First-principles data

According to PBE0@PBE, the (100) surface plane of orthorhombic Ge5Si (Imm2) (8.1 Å film, hydrogen-capped) has a calculated smallest direct gap of 2.529 eV.
At the PBEsol level, the (110) surface plane of cubic BeTe (F-43m) (13.9 Å film) shows a calculated smallest direct gap of 2.018 eV. Experimentally, bulk BeTe (F-43m) has a smallest direct gap of 4.1 eV (298 K).
According to r2SCAN, monoclinic KO3Cl has a calculated smallest direct gap of 6.024 eV. Measurements on it find a band gap of 8.0 eV (reflection and photoemission yield spectra).
At the LDA level, a sheet of hexagonal MoSSe (P63mc) (3 layers) shows a calculated smallest direct gap of 0.422 eV.
According to HSE06@PBE, the (100) surface plane of stishovite (SiO2) (12.6 Å film) has a calculated smallest direct gap of 6.740 eV. In experiments on bulk SiO2 (P42/mnm), the optical gap is 8.75 eV (single crystal, 290 K, optical absorption threshold).
According to HSE06@PBE, the (11-20) surface plane of rhombohedral GeSnSSe (R3m) (8.0 Å film) has a calculated smallest direct gap of 1.302 eV.
At the HSE06 level, the (11-20) surface plane of trigonal GaAl2As2Sb (P3m1) (6.2 Å film) shows a calculated smallest direct gap of 0.797 eV.
According to HSE06@PBE, a (001) film of KI (about 11 Å thick, with Cs for the outermost K) has a calculated smallest direct gap of 4.677 eV.
At the LDA level, the (110) surface plane of zinc-blende InAs (F-43m) (10.9 Å film) shows a calculated smallest direct gap of 0.482 eV. In experiments on bulk InAs (cubic, F-43m), the band gap is 0.36 eV (300 K).
According to HSE06@PBE, trigonal Cd5MgS5Se (P31m) has a calculated smallest direct gap of 2.230 eV.
At the PBE0@PBE level, the (11-20) surface plane of rhombohedral MgZnO2 (R3m) (9.7 Å film) shows a calculated smallest direct gap of 4.492 eV. Experimentally, MgZnO2 (alloy, P63mc) has a band gap of 4.5 eV (film).
At the LDA level, a sheet of Si3H (with Br for the outermost H) shows a calculated smallest direct gap of 1.368 eV.
At the PBE0@PBE level, the (11-20) surface plane of rhombohedral BaCaF4 (R-3m) (8.3 Å film) shows a calculated smallest direct gap of 8.204 eV.
According to r2SCAN+D3(BJ), the (010) surface plane of monoclinic YIn2GaN4 (Cm) (7.1 Å film) has a calculated smallest direct gap of 1.208 eV.
At the PBE level, the (010) surface plane of monoclinic Sn2CdSeTe2 (P21/m) (8.8 Å film) shows a calculated smallest direct gap of 1.004 eV.
According to PBE, the (010) surface plane of monoclinic TaNbO5 (P21/m) (7.7 Å film) has a calculated smallest direct gap of 2.926 eV.
At the PBEsol level, rhombohedral MgScGaO4 (R3m) shows a calculated smallest direct gap of 3.279 eV.
At the r2SCAN+D3(BJ) level, a sheet of monoclinic Hf2ZrS4Se2 (C2/m) (1 layer) shows a calculated smallest direct gap of 1.313 eV.
According to PBE, a (010) film of SrCaH4 (about 14 Å thick (on the ordered crystal's own axes), with Cl for the outermost H) has a calculated smallest direct gap of 3.486 eV.
According to HSE06@PBE, the (100) surface of ZrSiO4 (I-4m2) (7.5 Å film) has a calculated smallest direct gap of 5.284 eV.
According to PBE0@PBE, orthorhombic SnGeS2 (Pmc21) has a calculated smallest direct gap of 2.140 eV.
According to r2SCAN, the (11-20) surface plane of rhombohedral MgGeN2 (R3m) (8.0 Å film) has a calculated smallest direct gap of 1.015 eV. As measured, MgGeN2 (Pna21) has a band gap of 4.28 eV (film, optical transmittance).
According to PBE, the (11-20) surface of CdHgSTe (R3m) (8.9 Å film) has a calculated smallest direct gap of 0.980 eV.
At the HSEsol level, chalcopyrite MgSiAs2 (I-42d) shows a calculated smallest direct gap of 1.770 eV. When it is measured, the optical gap is 1.83 eV (at an unstated temperature).
According to HSE06, the (11-20) surface plane of rhombohedral MgCdSTe (R3m) (8.6 Å film) has a calculated smallest direct gap of 2.774 eV.
At the PBE level, the (010) surface plane of orthorhombic GaAlN2 (Pmc21) (16.5 Å film) shows a calculated smallest direct gap of 2.337 eV.
At the HSE06@PBE level, the (010) surface plane of orthorhombic HfSiO4 (Cmmm) (6.5 Å film) shows a calculated smallest direct gap of 4.043 eV.
At the HSE06@PBE level, the (100) surface plane of orthorhombic PbSiO4 (Pmn21) (6.0 Å film) shows a calculated smallest direct gap of 1.769 eV.
According to PBEsol, the (11-20) surface of ferroelectric LiTaO3 (R3c) (5.1 Å film) has a calculated smallest direct gap of 3.983 eV. As measured, bulk LiTaO3 (R3c) has a smallest direct gap of 4.9 eV (298 K).
According to HSE06, the (11-20) surface of CaGa2As2 (R-3m) (4.0 Å film) has a calculated smallest direct gap of 1.709 eV.
At the LDA level, a sheet of SnGeSe2 (Pmc21) (1 layer) shows a calculated smallest direct gap of 1.149 eV.
At the HSE06 level, PtS (P42/mmc) shows a calculated smallest direct gap of 1.701 eV. Measurements on it find an optical gap of 0.8 eV (tetragonal, B17, polycrystal).